Cs2MnP2Se6 (P21/c): calculated and measured properties

Highest zone-center phonon (calculated without LO-TO splitting). Calculations give 479 cm⁻¹ with r²SCAN+rVV10. Measurements give 481 cm⁻¹ (powder, far-infrared absorption in a CsI pellet).

Band gap. Calculations give 2.69 eV with DFT-HSE06 and 1.82 eV with r²SCAN+rVV10. Measurements give 2.19 eV (powder, 295 K, diffuse reflectance).